First-principles data

Crystal; Symmetry; Case; Theory; Volume [A^3/atom]; observed
Sn4GeSi7; Cm; -1% uniaxial strain along [010]; GGA-PBEsol; 24.5; -
hexagonal ordered Ni2Ge0.5Si0.5; #187; at 3 GPa; GGA-PBE; 11.3; -
fcc niobium metal; -; -; LDA; 17.7; Nb (Im-3m): volume 18.07 Å³/atom (diffraction)
Mn2OS; R-3m; spins alternating (10-11) planes; GGA-PBEsol; 12.8; -